First-principles data

According to hybrid DFT (HSE06), the lithium aluminum sulfide LiAlS2 (Pna21) has a computed energy band gap of 5.31 eV.
According to DFT-PBE, the sodium gadolinium sulfide NaGdS2 (R-3m) has a maximum atomic magnetic moment μ_max of 6.89 Bohr magnetons, a volume magnetization μ0M of 0.00 T and an energy of the lowest non-ferromagnetic order relative to the ferromagnetic state of -5 meV per magnetic atom. When it is measured, the saturation moment per atom is 1.8 μB (powder, 0.5 K, SQUID magnetometry).